First-principles data

tetragonal lithium indate (I4_1/amd) (+1.2% biaxial strain in the (001) plane) was studied in WC, where its calculated band-gap energy equals 1.96 eV. In experiments on unstrained LiInO2 (tetragonal, I41/amd), the band gap is 4.0 eV (powder, UV-vis diffuse reflectance).

Within DFT (PBEsol), trigonal Bi1 Ca1 Mg2 P1 (P3m1) (+1.2% biaxial strain in the (11-20) plane) (remark: without LO-TO splitting) is found to have a highest-frequency Γ mode without LO–TO splitting of 286 cm^-1.

Within r2SCAN+rVV10, VSnSe4 (P-3m1) is found to have a magnetic moment of 0.18 Bohr magnetons per atom.

Within HSE06@PBE, 4H-zinc monosulfide (+3% shear strain between [11-20] and [1-100]) is found to have a calculated band-gap energy of 3.38 eV. As measured, unstrained ZnS (4H, P63mc) has a band gap of 3.85 eV.

Within DFT (PBEsol), PbGeZrTiO6 (Pmm2) is found to have a calculated direct gap E_g,dir of 2.707 eV.

Within DFT (PBE), AlB2-type vanadium diboride (P6/mmm) (remark: without LO-TO splitting) is found to have a highest-frequency Γ mode without LO–TO splitting of 922 cm^-1.

orthorhombic As2 Ga3 P1 (Pmm2) (+3% biaxial strain in the (100) plane, other dimensions held) was studied in HSE06@PBE, where its calculated band-gap energy equals 1.08 eV.

cubic ordered Rb0.75Cs0.25Cl0.75I0.25 (Pm-3m) (+1% uniaxial strain along [110]) was studied in DFT (PBE), where its density equals 2.952 g/cm^3, its average nearest-neighbor distance ⟨d_NN⟩ equals 3.517 Å, its shortest Cl–neighbor distance in the first coordination shell equals 3.517 Å, its longest Cl bond length in the first coordination shell equals 3.528 Å and its mean transverse strain ε_trans equals -0.320 %.

Within HSE06 hybrid DFT, defect chalcopyrite cadmium indium telluride is found to have a calculated direct gap E_g,dir of 1.555 eV. In experiments on CdIn2Te4 (I-4), the smallest direct gap is 1.25 eV (293 K, unpolarized, optical absorption).

Within CHGNet 0.3.0 (machine-learned potential), monoclinic AuAg intermetallic (Pm) (+0.75% shear strain between [010] and [001]) is found to have an E_strained − E_unstrained of 0.050 meV atom⁻¹ and a shearing stress (τ) of 0.112 GPa.

trigonal yttrium indium aluminum nitride (YInAlN3) (P-3m1) (P-3m1 order with 0% unlike pairs) was studied in r2SCAN meta-GGA, where its atomic volume equals 11.8 Å³ per atom.

rhombohedral bismuth ruthenium lanthanum oxide (BiRuLa2O6) (R3) (at 5 GPa) was studied in DFT (PBE), where its calculated band-gap energy equals 0.00 eV.